DFT results

Fe4Co3 (P6/mmm) by a learned potential, on a structure that the potential relaxed and DFT didn't → volume by a learned potential, on a structure that it relaxed and DFT didn't 11.72 Å³ per atom, formation energy by a learned potential, on a structure that it relaxed and DFT didn't 0.052 eV per atom, energy above rivals by a learned potential, on a structure that it relaxed and DFT didn't 153 meV per atom
GaH6K3 (#225) by a learned potential, on a structure that the potential relaxed and DFT didn't → volume by a learned potential, on a structure that it relaxed and DFT didn't 14.94 Å³ per atom, formation energy by a learned potential, on a structure that it relaxed and DFT didn't -0.130 eV per atom, energy above rivals by a learned potential, on a structure that it relaxed and DFT didn't 108 meV per atom
In3Sc5 (#166) by a learned potential, on a structure that the potential relaxed and DFT didn't → volume by a learned potential, on a structure that it relaxed and DFT didn't 22.63 Å³ per atom, formation energy by a learned potential, on a structure that it relaxed and DFT didn't -0.388 eV per atom, energy above rivals by a learned potential, on a structure that it relaxed and DFT didn't 68 meV per atom
AgF4Na (#2) by a learned potential, on a structure that the potential relaxed and DFT didn't → volume by a learned potential, on a structure that it relaxed and DFT didn't 14.29 Å³ per atom, formation energy by a learned potential, on a structure that it relaxed and DFT didn't -1.702 eV per atom, energy above rivals by a learned potential, on a structure that it relaxed and DFT didn't 23 meV per atom; vs measured: AgF4Na (I4/mcm): volume = 13.50 Å³/atom (diffraction)
KMn5O10 (#136) by a learned potential, on a structure that the potential relaxed and DFT didn't → volume by a learned potential, on a structure that it relaxed and DFT didn't 13.84 Å³ per atom, formation energy by a learned potential, on a structure that it relaxed and DFT didn't -1.833 eV per atom, energy above rivals by a learned potential, on a structure that it relaxed and DFT didn't 112 meV per atom
InLiSn (#216) by a learned potential, on a structure that the potential relaxed and DFT didn't → volume by a learned potential, on a structure that it relaxed and DFT didn't 24.43 Å³ per atom, formation energy by a learned potential, on a structure that it relaxed and DFT didn't -0.268 eV per atom, energy above rivals by a learned potential, on a structure that it relaxed and DFT didn't -31 meV per atom; vs measured: volume = 24.80 Å³/atom (diffraction)
trilithium borate (Li3BO3) (#161) by a learned potential, on a structure that the potential relaxed and DFT didn't → volume by a learned potential, on a structure that it relaxed and DFT didn't 8.35 Å³ per atom, formation energy by a learned potential, on a structure that it relaxed and DFT didn't -2.507 eV per atom, energy above rivals by a learned potential, on a structure that it relaxed and DFT didn't 32 meV per atom; vs measured: Li3BO3 (P21/c): volume = 8.74 Å³/atom (diffraction)
BeNb2N4 (Fd-3m) by a learned potential, on a structure that the potential relaxed and DFT didn't → volume by a learned potential, on a structure that it relaxed and DFT didn't 10.82 Å³ per atom, formation energy by a learned potential, on a structure that it relaxed and DFT didn't -0.745 eV per atom, energy above rivals by a learned potential, on a structure that it relaxed and DFT didn't 300 meV per atom
S3SbTl3 (#160) by a learned potential, on a structure that the potential relaxed and DFT didn't → volume by a learned potential, on a structure that it relaxed and DFT didn't 27.00 Å³ per atom, formation energy by a learned potential, on a structure that it relaxed and DFT didn't -0.300 eV per atom, energy above rivals by a learned potential, on a structure that it relaxed and DFT didn't 56 meV per atom
PbSc2 (#139) by a learned potential, on a structure that the potential relaxed and DFT didn't → volume by a learned potential, on a structure that it relaxed and DFT didn't 24.06 Å³ per atom, formation energy by a learned potential, on a structure that it relaxed and DFT didn't -0.483 eV per atom, energy above rivals by a learned potential, on a structure that it relaxed and DFT didn't 36 meV per atom
Li2TlC3N3 (P1) by a learned potential, on a structure that the potential relaxed and DFT didn't → volume by a learned potential, on a structure that it relaxed and DFT didn't 16.85 Å³ per atom, formation energy by a learned potential, on a structure that it relaxed and DFT didn't -0.056 eV per atom, energy above rivals by a learned potential, on a structure that it relaxed and DFT didn't 345 meV per atom
BLi6N3 (#148) by a learned potential, on a structure that the potential relaxed and DFT didn't → volume by a learned potential, on a structure that it relaxed and DFT didn't 8.81 Å³ per atom, formation energy by a learned potential, on a structure that it relaxed and DFT didn't -0.640 eV per atom, energy above rivals by a learned potential, on a structure that it relaxed and DFT didn't 98 meV per atom
Al3Tm4 (#191) by a learned potential, on a structure that the potential relaxed and DFT didn't → volume by a learned potential, on a structure that it relaxed and DFT didn't 22.94 Å³ per atom, formation energy by a learned potential, on a structure that it relaxed and DFT didn't -0.293 eV per atom, energy above rivals by a learned potential, on a structure that it relaxed and DFT didn't 87 meV per atom
Ag8CoO (#129) by a learned potential, on a structure that the potential relaxed and DFT didn't → volume by a learned potential, on a structure that it relaxed and DFT didn't 15.49 Å³ per atom, formation energy by a learned potential, on a structure that it relaxed and DFT didn't -0.182 eV per atom, energy above rivals by a learned potential, on a structure that it relaxed and DFT didn't 64 meV per atom
Li14N5 (#47) by a learned potential, on a structure that the potential relaxed and DFT didn't → volume by a learned potential, on a structure that it relaxed and DFT didn't 11.06 Å³ per atom, formation energy by a learned potential, on a structure that it relaxed and DFT didn't -0.353 eV per atom, energy above rivals by a learned potential, on a structure that it relaxed and DFT didn't 88 meV per atom
Au2Sc (#191) by a learned potential, on a structure that the potential relaxed and DFT didn't → volume by a learned potential, on a structure that it relaxed and DFT didn't 18.41 Å³ per atom, formation energy by a learned potential, on a structure that it relaxed and DFT didn't -0.602 eV per atom, energy above rivals by a learned potential, on a structure that it relaxed and DFT didn't 233 meV per atom; vs measured: Au2Sc (I4/mmm): formation enthalpy = -250.2 kJ/mol (high-temperature direct synthesis calorimetry)